First-principles data

In4AlSb4As (I-4m2); MACE-MPA-0 (machine-learned potential); bulk modulus K 45 GPa
Mn2Al5Ga (Pbam); PET-OMat-S (machine-learned potential) (remark: not the ground state); bulk modulus K 104 GPa
RbAgSiCl6 (P312); r²SCAN; bulk modulus K 17 GPa
Mo3Pd (Pm-3n); r²SCAN; bulk modulus K 262 GPa
Au3Ge (Pm-3m); GGA-PBEsol; bulk modulus K 138 GPa
Nb7Ti (I4/mmm); GGA-PBEsol; bulk modulus K 172 GPa
Co5AgAl6 (Cmmm); PET-OMat-S (machine-learned potential); bulk modulus K 154 GPa
Cd3Mg3SSe5 (P3m1); PET-OMat-S+D3(BJ) (machine-learned potential); bulk modulus K 50 GPa
TaW4Ru4 (I4/mmm); SevenNet-0 (machine-learned potential); bulk modulus K 301 GPa
PdSe (P6_3/mmc); r²SCAN; bulk modulus K 122 GPa
Ni5Al3 (P3m1); r²SCAN; bulk modulus K 159 GPa
CaAuIn3 (I4mm); GGA-PBEsol; bulk modulus K 58 GPa
CoPt5Zn4 (P4/mmm); GGA-PBEsol; bulk modulus K 212 GPa
NaLi2YP2 (P-3m1); GGA-PBEsol; bulk modulus K 48 GPa
SrPdFeAs2 (F222); PET-OMat-S (machine-learned potential); bulk modulus K 45 GPa
LiSb3O4Br2 (Amm2), same cell size and shape as LiSb3O4Cl2; GGA-PBEsol; bulk modulus K 74 GPa
Zr2Ta2NbNi (C2/m); PET-OMat-S (machine-learned potential); bulk modulus K 143 GPa
Co3AuSn6 (R-3m); PET-OMat-S (machine-learned potential); bulk modulus K 93 GPa
InP (P63/mmc); SevenNet-l3i5 (machine-learned potential); bulk modulus K 68 GPa [measured: InP (F-43m): bulk modulus = 71 GPa (from measured elastic constants)]
W2N (P-31m), same cell size and shape as Cr2N; GGA-PBEsol; bulk modulus K 1001 GPa
Cd3Mg3S2Se4 (P3m1); SevenNet-0 (machine-learned potential); bulk modulus K 46 GPa
CuTi4Al5 (P4/mmm); r²SCAN; bulk modulus K 123 GPa
BaGa2Se2Te2 (Cccm); r²SCAN; bulk modulus K 26 GPa
Ge; GFN1-xTB (tight binding); bulk modulus K 69 GPa [measured: bulk modulus = 74.9 GPa (298 K)]